First-principles data

We ran DFT-PBEsol on ThRu₂Ge₂ (space group I4/mmm, #139) (uniaxial strain ∥ [110]: -0.8%) and found that its lowest zone-center optical phonon frequency (negative if imaginary) is 89.77 cm-1.
When Ni₃Ag₃Sn₂ (space group Pmm2, #25) (uniaxial strain ∥ [001]: +1.6%) is calculated with MACE-MPA-0 (machine-learned potential), the E(ε) − E(0) is 0.456 meV per atom and the uniaxial stress (tension positive) is 0.554 GPa.
We ran MACE-MPA-0+D3(BJ) (machine-learned potential) on InGa2AlO6 (space group Cm) and found that its compression modulus is 140 GPa.
We ran DFT-PBE on RuCoPdNi (space group Pmmm, #47) (+3% biaxial strain in (001), no Poisson relaxation) and found that its DOS near E_F (about ±0.2 eV) is 1.208 states/eV per atom, its spin polarization near E_F is -29.97 %, its largest local magnetic moment (spin contribution) is 1.940 Bohr magnetons and its mean biaxial stress (tension positive) is 10.80 GPa.
We ran GFN1-xTB (tight binding) on Ni8GeSi7 (space group Pm) (remark: doubtful: it relaxed to a cell whose proportions differ from the given one's by over 8%) and found that its average volume per atom is 13.8 Å³/atom.
We ran DFT-PBEsol on InGaAl4As6 (space group C222) and found that its electron effective mass m* is 0.08 m₀.
We ran PBE+rVV10L on CuSnO₂ (space group P4mm, #99) and found that its calculated energy band gap is 0.00 eV.
We ran DFT-PBE on ordered Ge₀.₅Si₃Sn₀.₅C₃ (space group R3m, #160) and found that its formation enthalpy is 0.16 eV per atom.
When ordered W₀.₄Mo₀.₆N (space group P6̄m2, #187) (+2.4% strain along [0001], no Poisson relaxation) is calculated with MACE-MPA-0 (machine-learned potential), the E(ε) − E(0) is 15.50 meV per atom and the uniaxial stress (tension positive) is 20.38 GPa.
We ran DFT-r2SCAN on ScInO3 (space group P63/mmc) and found that its formation enthalpy is -2.77 eV per atom.
We ran DFT (LDA) on SiPd (space group I-4m2) and found that its average volume per atom is 14.9 Å³/atom. Experiment gives SiPd (Pnma) a volume of 14.65 Å³/atom (diffraction).
When AgBiO2 (space group P63/mmc) is calculated with DFT-PBE (remark: doubtful: it includes the strain energy of another functional's geometry), the ΔE relative to P4mm is -179.2 meV per atom.
We ran DFT-r2SCAN on Nb2TiWO8 (space group Cm) (+0.75% uniaxial strain along [001]) and found that its DOS near E_F (about ±0.4 eV) is 0.343 states/eV per atom, its E(ε) − E(0) is 0.132 meV per atom and its uniaxial stress (tension positive) is 0.473 GPa.
When Li₄NiF₇ (space group Pmn2₁, #31) is calculated with DFT-r2SCAN, the largest local magnetic moment (spin contribution) is 1.020 Bohr magnetons.
When PdCo₂Pt₃Ni₂ (space group P4mm, #99) is calculated with MACE-MPA-0 (machine-learned potential) (remark: without LO-TO splitting), the highest Γ-point phonon frequency is 220 cm-1.
We ran DFT (LDA) on wurtzite Si₀.₅Ge₀.₅ (space group P6₃mc, #186) and found that its average volume per atom is 20.6 Å³/atom.
We ran DFT-PBEsol on In₂GaAs₃ (space group Imm2, #44) and found that its ρ_calc is 5.517 g/cm³, its mean nearest-neighbor separation is 2.516 angstrom, its lattice parameter a is 4.198 angstrom, its unit-cell edge length b is 12.61 angstrom, its cell length c is 5.959 angstrom and its average distance from the As site to its 4 nearest neighbors is 2.577 angstrom.
We ran DFT-PBE on Mo2Ni3Si (space group P63/mmc) and found that its average volume per atom is 12.2 Å³/atom.
When rhombohedral Sb (space group R3̄m, #166) is calculated with DFT-PBEsol (remark: without LO-TO splitting), the highest Γ-point phonon frequency is 137 cm-1. In the lab, it shows a highest zone-centre phonon of 155.8 cm⁻¹ (single crystal, 7 K, femtosecond pump-probe reflectivity).
We ran r2SCAN+D3(BJ) on Sn2F3I (space group Cmcm) (remark: doubtful) and found that its electron effective mass m* is 0.42 m₀.
We ran DFT-PBEsol on NbCrN2 (space group Pmm2) (+2.4% uniaxial strain along [001]) and found that its DOS near E_F (about ±0.2 eV) is 0.479 states/eV per atom, its avg. Fermi velocity v_F is 2.551 10⁵ m/s, its E(ε) − E(0) is 9.327 meV per atom and its uniaxial stress (tension positive) is 13.31 GPa.
When TiTa₃NbC₅ (space group R3m, #160) is calculated with SevenNet-l3i5 (machine-learned potential), the lowest zone-center optical phonon frequency (negative if imaginary) is 73.48 cm-1.
When In₂GaAsSb₂ (space group Imm2, #44) (biaxially strained by +3.6% in the (010) plane) is calculated with PET-OMat-S (machine-learned potential), the E(ε) − E(0) is 20.73 meV per atom and the mean biaxial stress (tension positive) is 2.767 GPa.
We ran DFT-PBEsol on ordered Hf₀.₅Zr₀.₅O₂ (space group P2₁/m, #11) and found that its calculated direct gap E_g,dir is 4.540 eV.